HISS run on PdNi2Se4 [Cmmm, #65] finished: volume = 17.7 Å³/atom
GGA-PBEsol run on Au5Ti [Cmmm, #65] finished: lowest optical phonon at the zone centre (negative if imaginary) = 58.71 cm⁻¹
PBE0 run on Al2PSb [Pmc2_1, #26] finished: calculated smallest direct gap = 2.110 eV
DFT-LDA run on Mo3WS8 [P-6m2, #187], [1-100]–[0001] shear strain: +3.38% finished: calculated smallest direct gap = 1.679 eV
GGA-PBEsol run on In2Pt2Ba [I4/mmm, #139], external pressure of 3 GPa finished: lowest optical phonon at the zone centre (negative if imaginary) = 73.98 cm⁻¹
DD-RSH-CAM run on 2H-SiC [P63mc], -4.5% uniaxial strain along [0001] finished: calculated band gap = 3.35 eV; vs expt.: unstrained SiC (2H, P63mc): band gap = 3.2 eV
SCAN run on SnNiAuPd [P3m1, #156] finished: density of states within about 0.2 eV of the Fermi level = 0.468 states/eV per atom, mean Fermi velocity = 4.988 10⁵ m/s
r2SCAN-L run on SnAgRh2 [Fm-3m, #225] finished: density of states within about 0.2 eV of the Fermi level = 0.415 states/eV per atom, mean Fermi velocity = 5.052 10⁵ m/s
DFT-LDA run on Ga3AlRu4 [Im-3m, #229] finished: formation energy = -0.39 eV/atom
HSE run on Zn2CdBe2S5 [R3m, #160], +1% (11-20) biaxial strain (remark: without LO-TO splitting) finished: highest zone-center phonon frequency = 630 cm-1
r²SCAN run on Li3As [Fm-3m, #225] finished: volume = 14.0 Å³/atom; vs expt.: Li3As (P63/mmc): volume = 16.27 Å³/atom (diffraction)
r²SCAN run on Cd2Cs2SPo2 [C2/m, #12], +3% strain applied along the [001] axis finished: lowest optical phonon at the zone centre (negative if imaginary) = 31.85 cm⁻¹
HSE run on SiGe7 [P-4m2, #115], external pressure of 4 GPa finished: calculated smallest direct gap = 1.054 eV
GGA-PBEsol run on NbCo2Si2 [Fmmm, #69] (remark: doubtful: it relaxed to a cell whose proportions differ from the given one's by over 8%) finished: volume = 12.5 Å³/atom
r2SCAN+D3(BJ)-ATM run on ZnMgLi2Rb2Se4 [C222, #21] finished: formation energy = -1.39 eV/atom
rigid-ion Morse (force field) run on B4 ZnO, -2.4% (10-10) biaxial strain (remark: without LO-TO splitting) finished: highest zone-center phonon frequency = 670 cm-1; vs expt.: ZnO (P63mc): highest zone-centre phonon = 552 cm⁻¹ (the silent B1 mode, at 10 K, by inelastic neutron scattering, on a single crystal)
HSE run on Sn2Si5Ge [Pm] finished: bulk modulus = 75 GPa
MACE-MPA-0 (machine-learned potential) run on cubic double perovskite MnSr2TeO6 (remark: not the ground state) finished: volume = 13.7 Å³/atom
vdW-DF3-opt1 run on HfAg2LiNaS4 [P-42m, #111] finished: shear modulus (Hill average) = 8.63 GPa, Young's modulus (Hill average) = 23.75 GPa, energy of mixing from NaAg3HfS4 and NaLi3HfS4 in the P-43m structure = -6.562 meV/atom, Poisson's ratio (Hill average) = 0.377, longitudinal speed of sound in a polycrystal = 3.200 km/s, transverse speed of sound in a polycrystal = 1.424 km/s
vdW-DF3-opt1 run on BiInO4 [Cmmm, #65] finished: lowest optical phonon at the zone centre (negative if imaginary) = 17.97 cm⁻¹
PET-OMAD-S (machine-learned potential) run on Li2Cs3I5 [Imm2, #44] finished: shear modulus (Hill average) = 6.16 GPa, Young's modulus (Hill average) = 15.83 GPa, Poisson's ratio (Hill average) = 0.284, longitudinal speed of sound in a polycrystal = 2.163 km/s, transverse speed of sound in a polycrystal = 1.188 km/s, elastic Debye temperature = 115.5 K
r²SCAN run on PbCoF6 [R-3, #148] finished: lowest optical phonon at the zone centre (negative if imaginary) = 117.8 cm⁻¹
HSE06+D3(BJ) run on Mg2AsPS6 [R3, #146] finished: formation energy = -0.89 eV/atom
HSE run on NbW2CN2 [Imm2, #44] finished: formation energy = -0.40 eV/atom